formula, space group, system, measured, functional, remark, result
wurtzite InSb, -, shear strain of +2.25% between the [11-20] and [0001] directions, "unstrained InSb (sphalerite, F-43m): band gap 0.18 eV (at Γ)", r2SCAN+D3(BJ), doubtful: the gap is so narrow that the bands may be crossed or inverted, calculated direct band gap 0.149 eV
In₃Ga₄Sb₄As₃, R3m, -, -, hybrid DFT (HSE06), -, calculated E_gap 0.00 eV
N-Nb2O5, C2/m, -1.2% biaxial strain in the (001) plane, unstrained Nb2O5 (C2/c): volume 11.91 Å³/atom (diffraction), DFT (r2SCAN), -, volume per atom 13.9 Å3/atom
Mg₃Pt₃Al₂, Immm, -, -, PET-OMat-S (machine-learned potential), -, volume per atom 16.1 Å3/atom
TaRe₂Ga, P4/mmm, -, -, PET-OMat-S (machine-learned potential), -, volume per atom 15.6 Å3/atom
Fe3Pt4Si, I4/mmm, -, -, DFT (r2SCAN), -, c13 159.2 GPa; c33 321.4 GPa; c44 65.28 GPa; maximum site-projected spin moment 3.281 μ_B; Poisson's ratio (Hill) 0.357; longitudinal sound velocity v_l (polycrystalline) 4.600 km/s
UPt, Cmcm, -, "UPt (phase not stated): band gap 0 eV (a metal, no gap)", DFT (PBEsol), -, calculated E_gap 0.00 eV
Ni₄InSn₂Sb, Pmm2, -, -, N12, -, N(E) within ~0.2 eV of E_F 0.487 states/eV per atom
Zr₃IrPdIn₃, P-6, -, -, DFT (r2SCAN), -, N(E) within ~0.2 eV of E_F 0.401 states/eV per atom
scheelite-type BaWO₄, I4₁/a, shear strain of +4.5% between the [001] and [110] directions, -, DFT (PBEsol), -, E_strain 2.794 meV per atom; shear stress τ 1.194 GPa
ordered Mg₀.₅Cd₀.₅Se, Amm2, "(100) in-plane biaxial strain of +1%, no out-of-plane cell relaxation", -, hybrid DFT (HSE06), -, calculated E_gap 2.30 eV
C₂₈H₂₆Ge₂, P-1, -, -, TASK, doubtful, harmonic mean of the directional hole effective masses 5.103 m0